* hexagonal SrPdO₃ (space group #194): DFT-HSE06 calculated direct gap Eg,dir 3.527 eV
* β-manganese dioxide, biaxially strained by -0.75% in the (001) plane: DFT-HSE06 calculated direct gap Eg,dir 1.894 eV, largest atomic spin magnetic moment 2.522 μB, E_strained − E_unstrained 1.601 meV atom⁻¹, mean in-plane stress σ∥ (positive = tensile) -3.721 GPa; vs experiment: unstrained MnO2 (P42/mnm): band gap 0.26 eV (powder); unstrained MnO2 (rutile, P42/mnm): ordered moment 2.34 μB (for Mn, neutron scattering)
* trigonal Hf₃S₅Te (space group #156), (0001) in-plane biaxial strain of +3.6%, no out-of-plane cell relaxation: HSEsol calculated direct gap Eg,dir 0.718 eV
* tetragonal Pb₄SnSe₃Te₂ (space group #107), biaxially strained by +1% in the (001) plane: MS2 calculated direct gap Eg,dir 0.444 eV